First-principles data

Q: What does r²SCAN+D3(BJ)-ATM give for Mg5S3SeTe (Imm2) (at 2 GPa)?
A: The mean electronic relative permittivity is 4.190 and the long-wavelength refractive index (mean over directions) is 2.047.

Q: What does CHGNet 0.3.0 (machine-learned potential) give for Sr₆AsN (C2/m, monoclinic) (uniaxial [100] strain of -1%) (remark: without LO-TO splitting)?
A: The highest zone-center phonon frequency is 188 cm-1.

Task: estimate the TM result for Cu₂ZnGeSe₂Te₂ (Fmm2, orthorhombic) (in the unit cell of Cu₂CdGeSe₂Te₂).
Answer: density of states within about 0.2 eV of the Fermi level 0.114 states/eV per atom

Q: What does rVV10 give for LiZnAs (R-3m)?
A: The mean electron effective mass is 0.05 m_e.

Task: estimate the r²SCAN result for RbNaTe (P4/nmm) (remark: doubtful).
Answer: hole mass (harmonic mean over directions) 1.090 m_e

Q: What does GGA-PBEsol give for In₅AlSb₄As₂ (P3m1, trigonal) (remark: without LO-TO splitting)?
A: The highest zone-center phonon frequency is 289 cm-1.

When FeGe (cubic B20, P213) is measured, the highest zone-centre phonon is 290 cm⁻¹ (single crystal, far-infrared reflectivity).
Q: What does HSE give for kagome iron germanide (remark: without LO-TO splitting)?
A: The highest zone-center phonon frequency is 305 cm-1.

Q: What does evGW0@r²SCAN give for Sn₃P₄ (P4̄3m, cubic)?
A: The calculated smallest direct gap is 1.591 eV.

Q: What does HSE give for NaAgAl₂S₄ (I4̄, tetragonal) (biaxially strained by +2% in the (001) plane, cell otherwise fixed) (remark: without LO-TO splitting)?
A: The highest zone-center phonon frequency is 427 cm-1.

Task: estimate the r²SCAN+D3(BJ)-ATM+SOC result for W₄Ru₃ (R3m, rhombohedral).
Answer: volume 15 Å³/atom

Q: What does r²SCAN+D3(BJ)-ATM give for Cs₂KLa₃Te₃Se₃ (P1, triclinic)?
A: The hole mass (harmonic mean over directions) is 0.709 m_e.

Experiment gives SiO2 (amorphous, fused quartz glass) at ambient pressure a density of 2.2 g/cm³ (293 K).
Task: estimate the GGA-PBEsol result for silica (P2₁, monoclinic) (at p = 16 GPa).
Answer: density 3.106 g/cm³, mean distance to the nearest neighbour 1.596 Å, shortest distance from Si to its first shell of neighbours 1.587 Å, longest distance from Si to its first shell of neighbours 1.613 Å and change in volume -30.12 %

Task: estimate the r²SCANh+SOC result for MgZnIn₄O₈ (F4̄3m, cubic) (uniaxial [111] strain of -1.5%).
Answer: calculated smallest direct gap 3.085 eV

Q: What does PBEsol+DMFT give for TaMoW2 (Fm-3m) (on the lattice of TaNbW2)?
A: The largest lasting moment of a d shell in the paramagnet is 0.089 μB, the largest instantaneous moment of a d shell is 1.737 μB and the mass enhancement of the quasiparticles is 1.022.

Task: estimate the HSE result for AgF₂H (P6₃/mmc, hexagonal) ([11̄00], [0001] shear strain component = +4.5%).
Answer: calculated band gap 3.6 eV

Q: What does MACE-MPA-0 (machine-learned potential) give for Hf3MnO (Pm-3m)?
A: The bulk modulus is 139 GPa.